First-principles data

1. FeAs2S4 (Pnma, no. 62), external pressure of 3 GPa: DFT-r2SCAN (remark: doubtful) volume 17.6 Å³/atom
2. Li6NBr3 (I4/m): PBEsol+D3(BJ) volume 16.3 Å³/atom [expt.: Li6NBr3 (Fm-3m): volume = 17.59 Å³/atom (diffraction)]
3. GeSi2 (Imma, no. 74), external pressure of 3 GPa: DFT-PBEsol volume 20.3 Å³/atom
4. K3W4O12 (Im-3m), at 8 GPa: DFT-PBEsol volume 12.0 Å³/atom
5. CoPd3GeSi3 (Pm), +2% biaxial strain in the (001) plane: DFT-PBEsol volume 14.3 Å³/atom
6. Sn2Pd3Ag3 (Pm, no. 6): DFT-PBEsol volume 16.8 Å³/atom
7. LuLaO3 (P-3m1, no. 164): DFT-PBEsol volume 14.0 Å³/atom
8. AlCoRuTa (P4mm, no. 99), external pressure of 6 GPa: MACE-MPA-0 (machine-learned potential) volume 13.6 Å³/atom
9. AlH3 (R-3c), -0.75% biaxial strain in the (10-10) plane: DFT-PBEsol volume 7.9 Å³/atom [expt.: unstrained AlH3 (Pnnm): volume = 9.52 Å³/atom (293 K, diffraction)]
10. FePS3 (C2/m, no. 12): rev-vdW-DF2 (remark: not the ground state) volume 18.8 Å³/atom [expt.: volume = 19.57 Å³/atom (diffraction)]
11. HfSi2O6 (C2, no. 5): DFT-PBE volume 15.3 Å³/atom
12. Al2PBr (R-3m, no. 166), external pressure of 1 GPa: DFT-PBE volume 20.3 Å³/atom
13. MgSiO3 (Pnma, no. 62): rigid-ion Morse (force field) volume 8.7 Å³/atom [expt.: volume = 8.13 Å³/atom (diffraction)]
14. SnCo3Nb3GeSi2 (Pm, no. 6), uniaxial [100] strain of +2%: DFT-PBEsol volume 15.3 Å³/atom
15. CoGe2 (Cmce, no. 64), +1% (001) biaxial strain: DFT-PBEsol volume 14.2 Å³/atom
16. SiC (Pmma, no. 51): GFN1-xTB (tight binding) volume 11.6 Å³/atom [expt.: SiC (R3m): volume = 10.36 Å³/atom (diffraction)]
17. SnZnPAs (I212121, no. 24): DFT-PBE volume 24.7 Å³/atom
18. ordered In0.5Al0.5N (P3m1, no. 156): PW91 volume 13.2 Å³/atom
19. TiTaCAl (R3m, no. 160), uniaxial [11-20] strain of +1.5%: PET-MAD-S 1.6 (machine-learned potential) volume 14.1 Å³/atom
20. Zr2SrBaO6 (Amm2, no. 38): rigid-ion Morse (force field) (remark: doubtful) volume 14.6 Å³/atom
21. Nb3Hf4 (Imm2, no. 44): DFT-PBE volume 20.7 Å³/atom
22. Al3NSb2 (P3m1, no. 156), -1.2% (0001) biaxial strain: MACE-MPA-0 (machine-learned potential) (remark: doubtful: it relaxed to a cell whose proportions differ from the given one's by over 8%) volume 21.4 Å³/atom
23. antiperovskite Ca3SnO (Pm-3m), +1.5% uniaxial strain along [001]: DFT-PBE volume 23.0 Å³/atom [expt.: unstrained Ca3SnO (Pm-3m): volume = 22.59 Å³/atom (diffraction)]
24. Ni2InSb (Pmn21), -1% uniaxial strain along [010]: PET-MAD-S 1.6 (machine-learned potential) volume 16.1 Å³/atom
25. Cr3NiBaO8 (R-3m, no. 166): PBE+U volume 14.7 Å³/atom
26. PbSnSr6O2 (I4/mmm, no. 139): PET-MAD-S 1.6 (machine-learned potential) volume 27.5 Å³/atom
27. BaZnF4 (Cmc21), -0.5% uniaxial strain along [100]: DFT-PBEsol volume 14.7 Å³/atom [expt.: unstrained BaZnF4 (Cmc21): volume = 14.81 Å³/atom (100 K, diffraction)]
28. GeO2 (C2/c, no. 15): DFT-PBE volume 16.6 Å³/atom [expt.: GeO2 (P42/mnm): volume = 9.26 Å³/atom (diffraction)]
29. zincblende MgTe: PET-OMat-S (machine-learned potential) volume 34.5 Å³/atom [expt.: MgTe (P63mc): volume = 33.00 Å³/atom (diffraction)]
30. Sb4O5S5 (P-1, no. 2): MACE-MPA-0 (machine-learned potential) volume 22.8 Å³/atom
31. ZnSe (P63/mmc, no. 194): BLYP volume 21.0 Å³/atom [expt.: ZnSe (F-43m): volume = 22.55 Å³/atom (diffraction)]
32. ordered Ge0.1Si0.9 (I-4m2, no. 119), uniaxial [100] strain of +0.8%: Tersoff (force field) volume 20.4 Å³/atom